Q: What does r2SCAN+rVV10 give for Ga₄Cu₂Te₇ in C2?
A: The ΔE_f is -0.35 eV atom⁻¹.

Q: What does GGA-PBEsol give for Cu₃Ge₁₅O₂₆ in Pm?
A: The ΔE_f is -1.51 eV atom⁻¹.

Q: What does r²SCAN give for TaTiCS₂ in Pnma?
A: The ΔE_f is -1.17 eV atom⁻¹.

Q: What does HSE06 give for PrBO3 in Pnma?
A: The ΔE_f is -3.15 eV atom⁻¹.

Q: What does r²SCAN give for MgAlIrS4 in Imma?
A: The ΔE_f is -1.11 eV atom⁻¹.

Task: estimate the HSE06 result for tricalcium divanadate in C2/c.
Answer: ΔE_f -2.92 eV atom⁻¹
As measured, Ca3V2O8 (R3c) has a formation enthalpy of -3780 kJ/mol (298 K, thermochemical tables).

Task: estimate the r2SCANh result for ordered Sn₀.₅Ge₀.₅Te in Cm.
Answer: ΔE_f -0.13 eV atom⁻¹

Q: What does r2SCAN0 give for Y2W3O12 in Pba2?
A: The ΔE_f is -2.80 eV atom⁻¹.
Experimentally, Y2W3O12 (Pbcn) has a formation enthalpy of -4740 kJ/mol.

Task: estimate the r²SCAN result for BeNbTiZr₃B₉ in P3m1.
Answer: ΔE_f -0.96 eV atom⁻¹

Q: What does r2SCAN+rVV10 give for Zn5(NH3)2(NO3)2(OH)8 in C2/m?
A: The ΔE_f is -0.98 eV atom⁻¹.

Q: What does OFR2 give for BeCo₂Fe in Fm-3m?
A: The ΔE_f is -0.19 eV atom⁻¹.

Task: estimate the r²SCAN result for delafossite AgAlO2 in R-3m.
Answer: ΔE_f -2.18 eV atom⁻¹